First-principles data

| Compound | Symmetry | Method | Remark | Result | experiment |
|---|---|---|---|---|---|
| hexagonal Ba3H5 | P6_3/mcm | r²SCAN | the magnetic order is undecided | largest local moment 0.04 μ_B; magnetization 0.07 T; magnitude of the spin polarisation of the Fermi-level density of states 5 % | - |
| cubic BaNiTe3 | Pm-3m | r²SCAN | the magnetic order is undecided | largest local moment 0.20 μ_B; magnetization 0.00 T; magnitude of the spin polarisation of the Fermi-level density of states 0.00 %; E(lowest non-FM order) − E(FM) 0.0 meV per magnetic atom | - |
| LuMgFe8B2 | P6/mmm | r²SCAN | - | largest local moment 2.84 μ_B; magnetization 1.37 T; magnitude of the spin polarisation of the Fermi-level density of states 14 %; E(lowest non-FM order) − E(FM) 65 meV per magnetic atom | - |
| orthorhombic MnCo3 | Immm | r²SCAN | - | largest local moment 3.36 μ_B; magnetization 2.29 T; magnitude of the spin polarisation of the Fermi-level density of states 43 %; E(lowest non-FM order) − E(FM) 122 meV per magnetic atom | Co0.75Mn0.25 (alloy, Fm-3m): ordered moment = 0.6 μB (for Co, average moment), saturation moment per atom = 0.5 μB (magnetisation) |
| trigonal Ti3Nb2Sb | P-3m1 | r²SCAN | - | largest local moment 0.89 μ_B; magnetization 0.00 T; magnitude of the spin polarisation of the Fermi-level density of states 0.00 % | - |
| orthorhombic Ru2VO5 | Cmcm | r2SCAN+U | - | largest local moment 1.40 μ_B; magnetization 0.00 T; magnitude of the spin polarisation of the Fermi-level density of states 0.00 %; E(lowest non-FM order) − E(FM) -60 meV per magnetic atom | - |
| rhombohedral Sr2CuTaO6 | R-3 | PBE0 | - | largest local moment 1.16 μ_B; magnetization 0.00 T; E(lowest non-FM order) − E(FM) -50 meV per magnetic atom | - |
| orthorhombic Mn9FeZnAl4B10 | Amm2 | PBEsol | - | largest local moment 1.12 μ_B; magnetization 0.00 T; magnitude of the spin polarisation of the Fermi-level density of states 0.00 %; E(lowest non-FM order) − E(FM) -15 meV per magnetic atom | - |
| MnFe3Sc4O12 | P31m | r2SCAN+U | the magnetic order is undecided | largest local moment 3.85 μ_B; magnetization 0.00 T; E(lowest non-FM order) − E(FM) -146 meV per magnetic atom | - |
| monoclinic Cr2IrSe5 | Pm | r2SCAN+rVV10 | the magnetic order is undecided | largest local moment 3.02 μ_B; magnetization 0.00 T; magnitude of the spin polarisation of the Fermi-level density of states 0.00 %; E(lowest non-FM order) − E(FM) -2 meV per magnetic atom | - |
| cubic vanadium(II) phosphate | P4_332 | r2SCAN+U | - | largest local moment 2.19 μ_B; magnetization 0.00 T; E(lowest non-FM order) − E(FM) -199 meV per magnetic atom | - |
| orthorhombic NbCo3P2 | Amm2 | PBEsol | - | largest local moment 0.92 μ_B; magnetization 0.21 T; magnitude of the spin polarisation of the Fermi-level density of states 18 % | - |